Calculated properties

DFT-r2SCAN run on cryolite-type Na3LuF6 (P2_1/c) finished: conduction-band effective mass = 0.56 m_0
PBEsol+SOC run on A7 antimony (remark: doubtful) finished: mean density of states in a window of roughly ±0.4 eV centred on E_F = 0.161 states/eV per atom
DFT-PBE run on WReO6 (P4/mmm), at 12 GPa finished: length of lattice vector a = 3.756 Å, cell parameter along the c axis = 7.515 Å, calculated density = 7.300 g/cm3, average nearest-neighbour interatomic distance = 1.871 Å, maximum distance from Re to its first-shell neighbors = 1.878 Å, volume strain ε_V = -4.482 %
DFT-HSE06 run on CuTaO3 (Cmcm) finished: calculated E_g^dir = 3.053 eV [lab value: CuTaO3 (R-3c): band gap 2.23 eV (powder, diffuse reflectance)]
DFT-PBEsol run on Pb2Cd3S4Se (Imm2) finished: V/N = 29.0 A^3/atom
r2SCAN+rVV10 run on Ge2BiInTe5 (R3m) (remark: doubtful: it includes the strain energy of another functional's geometry) finished: formation energy = -0.18 eV atom⁻¹
DFT-PBEsol run on AuCu3-type ScIn3 finished: mean density of states in a window of roughly ±0.2 eV centred on E_F = 0.491 states/eV per atom, average Fermi velocity = 6.535 10⁵ m/s, arithmetic mean of the Voigt and Reuss shear moduli = 27.82 GPa, Young's modulus (Voigt–Reuss–Hill average) = 73.08 GPa, c11 = 102.2 GPa, c12 = 46.65 GPa
DFT (LDA) run on HfZrO4 (Pc), +2% biaxial strain in the (100) plane finished: calculated band gap E_g = 3.64 eV
MACE-MPA-0 (machine-learned potential) run on Pt2ZnCoO4 (P2/m) (remark: without LO-TO splitting) finished: highest optical phonon frequency at Γ = 509 1/cm
MACE-MPA-0 (machine-learned potential) run on LaTiNO2 (Pmma), at a pressure of 5 GPa finished: V/N = 12.2 A^3/atom
PET-OMAD-S (machine-learned potential) run on Li2SnMoO6 (R-3), (0001)-plane biaxial strain: -1.5% finished: energy difference ΔE with respect to the unstrained lattice = 3.474 meV/atom, mean in-plane stress σ_∥ (positive = tensile) = -2.788 GPa
DFT-PBEsol run on tetragonal palladium(II) fluoride (remark: doubtful) finished: average nearest-neighbour interatomic distance = 2.083 Å
HSE03 run on titanium orthosilicate (TiSiO4) (F-43m) finished: calculated E_g^dir = 5.670 eV
PET-OMat-S (machine-learned potential) run on NbRuCo (Imma), -2% biaxial strain in the (100) plane finished: V/N = 13.9 A^3/atom
rigid-ion Morse (force field) run on ZnSiO3 (R32) finished: arithmetic mean of the Voigt and Reuss shear moduli = 73.57 GPa, Young's modulus (Voigt–Reuss–Hill average) = 198.5 GPa, c11 = 344.4 GPa, c12 = 187.6 GPa, c13 = 110.3 GPa, c33 = 473.0 GPa
PET-OMat-S (machine-learned potential) run on ZnGeTe2 (P4/mmm) (remark: without LO-TO splitting) finished: highest optical phonon frequency at Γ = 90 1/cm